Simulation summary

NaBa3O2 in Pmmn, wavelength: 633, thickness: 10 by r2SCAN -> minimum principal-axis plasma energy ħω_p,min 1.69 eV, intermediate-to-maximum principal plasma frequency ratio 0.79, width of the transparency window above the lowest plasmon 0.87 eV, reflectance at 633 nm 41 %, negative of the ratio of the real to the imaginary part of the permittivity at 633 nm 0.32, CIELAB L* 66
Ni2HfS4 in I41/a by Meep, on r2SCAN with the gap of HSE06 -> wire-grid polarisation extinction ratio for 248 nm light 45.9 dB, 248 nm transmittance as a wire-grid polarizer 38 %
CdAs4 in P41212, temperature: 300, bands: hse06, carriers: holes, doping: 19 by AMSET without the carriers' screening of phonons (r2SCAN's bands fitted to HSE06's, with spin-orbit coupling) -> Seebeck coefficient calculated with AMSET at room temperature and a hole concentration of 10¹⁹ cm⁻³ 291 μV/K, AMSET-calculated p-type power factor maximized over carrier concentration at room temperature 14.9 μW/(cm K²), p-type PF_max (AMSET, best axis, 300 K) 19.0 μW/(cm K²), ratio of the maximum p-type power factor along the best axis to the worst-axis power factor at the same carrier concentration (AMSET, 300 K) 1.5, figure of merit zT at room temperature and optimal hole doping, using an assumed value of κ_l 0.23
NiIr2 in Pnma by r2SCAN -> formation enthalpy 0.1 eV/atom
spinel cadmium gallate, temperature: 300, bands: hse06, carriers: electrons, doping: 19 by r2SCAN's bands fitted to HSE06's (with spin-orbit coupling) -> HSE06 band gap of the underlying bands, including spin–orbit coupling 3.40 eV
CaHfTeO6 in P312, wavelength: 193, thickness: 2000, diameter: 80, bias: 5, gap: HSE06, bands: semilocal by AMSET (on r2SCAN's bands) -> μ_e in the photodiode 38.4 cm²/(V s), photodiode hole mobility μ_h 1.0 cm²/(V s)
silicon carbide (SiC) in R-3m by r2SCAN -> volume per atom 18 Å³/atom; vs measured: SiC (R3m): volume 10.33 Å³/atom (diffraction)
SiN2 in Pa-3 by r2SCAN -> incompressibility 351 GPa; vs measured: bulk modulus 354 GPa
BaCuO2 in Cmcm by the spin-polarised Bethe-Salpeter equation (on G0W0's levels from HSE06) -> lowest d–d excitation energy from the Bethe–Salpeter equation 2.07 eV
MgBe2S3 in Cmc21, temperature: 300 by r2SCAN -> c-axis phonon thermal conductivity κ_ph at room temperature (Boltzmann transport equation, r²SCAN meta-GGA) 26.42 W/mK
IrAsS in Pbca, (001) surface by r2SCAN+rVV10 -> E_surf 1.3 J/m^2
LiZr3N4 in Pm-3m by r2SCAN -> electrical resistivity at 300 K 21 micro-ohm cm
scheelite-type lead tungstate in I41/a by r2SCAN+U -> shear modulus μ 26 GPa, Young's modulus 71 GPa
MgNi3CoO8 in P-1 by r2SCAN+U -> volume per atom 10 Å³/atom
MgCdGe2As4 in I-4 by r2SCAN+rVV10 -> r2SCAN-BTE κ_l ∥ a at room temperature 8.64 W/mK, lattice contribution to the thermal conductivity along b at room temperature (Boltzmann transport, r2SCAN meta-GGA) 8.64 W/mK, c-axis phonon thermal conductivity κ_ph at room temperature (Boltzmann transport equation, r²SCAN meta-GGA) 8.06 W/mK, phonon mean-free-path at a normalised accumulated thermal conductivity of 0.5 at room temperature (Peierls–Boltzmann equation, r²SCAN) 212.0 nm, κ_L (avg., isotopically pure, 300 K, r2SCAN-BTE) 8.60 W/mK, four-phonon contribution to the total scattering rate of heat-carrying phonons at room temperature (BTE, r2SCAN) 11.4 %
LiAuGe2Cl6 in Pa-3, (210) surface by r2SCAN -> E_surf 0.1 J/m^2
W2SeS3 in P-6m2 by HSE06 -> theoretical VBM–CBM gap 1.4 eV
Zn2TaN3 in Imm2, temperature: 300 by Boltzmann equation in r2SCAN -> r2SCAN direction-averaged lattice thermal conductivity κ_L at room temperature 38.2 W/mK, lattice contribution to the thermal conductivity along the least conducting axis at room temperature, calculated by solving the BTE with the r²SCAN functional 31.15 W/mK, anisotropy factor κ_lat(max)/κ_lat(min) at room temperature from the BTE with the r2SCAN meta-GGA 1.58, average phonon linewidth-to-frequency ratio at room temperature from the Boltzmann transport equation with r2SCAN 0.58 %, wave-like tunneling fraction of the lattice thermal conductivity at room temperature from the Boltzmann transport equation with r2SCAN 0.32 %
Rb3Cu5Se5 in Imm2, (001) surface by r2SCAN+rVV10 -> E_surf 0.4 J/m^2
double perovskite BYNO by r2SCAN -> volume per atom 15 Å³/atom; vs measured: volume 14.99 Å³/atom (diffraction)
CsCuGeSe3 in P2221 by HSE06 -> volume per atom 27 Å³/atom
CaTa3ON5 in Iba2 by HSE06 -> formation enthalpy -1.4 eV/atom
LaScO3 in Imma by r2SCAN -> incompressibility 163 GPa
ScHfZrN3 in Imm2 by r2SCAN -> theoretical VBM–CBM gap 0.0 eV
SrCaOs6Pt2Sb24 in R-3, temperature: 300 by r2SCAN -> c-axis phonon thermal conductivity κ_ph at room temperature (Boltzmann transport equation, r²SCAN meta-GGA) 0.85 W/mK
AgAuGa2Te4 in I-4, (110) surface by r2SCAN+rVV10 -> E_surf 0.4 J/m^2
Ba2ThTe4 in Pbam, (201) surface by r2SCAN+rVV10 -> E_surf 0.5 J/m^2
TlI2 in P21/c by HSE06, on the structure from r2SCAN+rVV10, of the electrons alone, at long wavelengths -> HSE06 birefringence 0.711, HSE06 refractive index 2.572
NaPbP in P63mc by rev-vdW-DF2 -> mass density 5.34 g/cm^3, energy above the convex hull of competing phases 59 meV atom⁻¹
K7NaNb8O16F16 in Pm by r2SCANh -> mass density 3.64 g/cm^3
Sc3SiO in Pm-3m by r2SCAN -> formation enthalpy -1.6 eV/atom
AgPdAl2O4 in R-3m, (10-17) surface by r2SCAN -> E_surf 1.3 J/m^2